B3 AlSb by HSE06+D3 → static dielectric constant ε0 10.9; vs experiment: static permittivity = 11 (300 K)
scheelite-type KIO₄ by revPBE → static dielectric constant ε0 7.6; vs experiment: static permittivity = 5.09 (scheelite structure, polycrystal, 298 K)
Na₂W₂O₇ in Cmce, no. 64 by r2SCAN+D4 → static dielectric constant ε0 8.6; vs experiment: static permittivity = 8.1 (ceramic, microwave frequency)
1:2 ordered perovskite Ba₃MgTa₂O₉ by r2SCAN+D4 → static dielectric constant ε0 27.3; vs experiment: static permittivity = 25 (ceramic, at 10.5 GHz)
columbite CaNb₂O₆ by B3LYP → static dielectric constant ε0 19.5; vs experiment: static permittivity = 22.8 (298 K, component 11, at 5-500 kHz)
corundum-type Mg₄Nb₂O₉ by PBE+D3 → static dielectric constant ε0 13.9; vs experiment: static permittivity = 12.4 (powder, microwave dielectric measurement)
Ba₃MgNb₂O₉ in P3̄m1, no. 164 by GGA-PBEsol → static dielectric constant ε0 41.0; vs experiment: static permittivity = 32 (perovskite, ceramic, at about 10 GHz)
γ(H)-Bi₂MoO₆ by r2SCAN+rVV10 → static dielectric constant ε0 28.1
columbite MgNb₂O₆ by r²SCAN → static dielectric constant ε0 21.7; vs experiment: static permittivity = 21.7 (powder, microwave dielectric measurement)
CaCuP2O7 in P21/c by revPBE → static dielectric constant ε0 9.7; vs experiment: static permittivity = 7.33 (ceramic, microwave frequency)
kotoite (Mg₃(BO₃)₂) by revPBE → static dielectric constant ε0 8.1; vs experiment: static permittivity = 7.2 (powder, microwave dielectric measurement)
chalcopyrite CdSiAs2 in I-42d by r²SCAN → static dielectric constant ε0 13.8
BaNd2ZnO5 in I4/mcm by LDA → static dielectric constant ε0 23.3; vs experiment: static permittivity = 22.6 (ceramic, at 8.9 GHz)
rock-salt CaO in Fm-3m by r²SCAN → static dielectric constant ε0 14.0; vs experiment: static permittivity = 11.1 (infrared dielectric response)
brucite Mg(OH)2 in P-3m1 by B3LYP → static dielectric constant ε0 6.2; vs experiment: static permittivity = 8.9 (brucite)
perovskite BaZrS₃ by PBE+D3 → static dielectric constant ε0 68.1; vs experiment: static permittivity = 80 (distorted perovskite (GdFeO3 type), single crystal, impedance spectroscopy)
lithiophilite (LiMnPO₄) by r2SCAN+D3, with HSE06's ε∞ (remark: D3 may have made this false) → static dielectric constant ε0 8.9
MgTe₂O₅ in Pbcn, no. 60 by revPBE → static dielectric constant ε0 15.5; vs experiment: static permittivity = 10.5 (ceramic, at 5.3 GHz)
CaSnSiO₅ in C2/c, no. 15 by r2SCAN+D3 → static dielectric constant ε0 19.2; vs experiment: static permittivity = 11.4 (polycrystal, microwave dielectric measurement)
SmScO3 in Pnma by r2SCAN+D4 → static dielectric constant ε0 23.4; vs experiment: static permittivity = 24 (capacitance at room temperature)
antifluorite Mg2Ge in Fm-3m by HSEsol → static dielectric constant ε0 20.3; vs experiment: static permittivity = 21.7
monoclinic double perovskite Sr₂InNbO₆ by r2SCANh → static dielectric constant ε0 24.3; vs experiment: Sr2InNbO6 (phase not stated): static permittivity = 26 (ceramic, microwave frequency)
8H hexagonal perovskite LiBa₄Ta₃O₁₂ by r²SCAN → static dielectric constant ε0 36.8; vs experiment: LiBa4Ta3O12 (8H): static permittivity = 28 (polycrystal, 298 K)
alpha-BiB₃O₆ by r2SCANh → static dielectric constant ε0 8.4; vs experiment: static permittivity = 12 (α, single crystal, 298 K, eps11 component, constant stress, impedance method)